First-principles data

r2SCAN gives zinc blende Si$_{0.5}$Ge$_{0.5}$ (remark: without LO-TO splitting) a highest-frequency Γ mode without LO–TO splitting of 416 cm⁻¹. In experiments on Si0.5Ge0.5 (diamond-type random alloy, Fd-3m), the highest zone-centre phonon is 490 cm⁻¹ (film, 300 K, Raman scattering).
TASK predicts that BaCu$_2$SiTe$_4$ (space group I222) has a theoretical minimum direct energy gap of 0.604 eV.
AM05 gives Ba$_2$S$_6$SnW (space group Pmn2$_1$) (remark: doubtful: it includes the strain energy of another functional's geometry) an enthalpy of formation of -1.02 eV atom⁻¹.
PBEsol predicts that AsCoFe (space group F-43m) has a net magnetic moment μ of 0.39 μB/atom.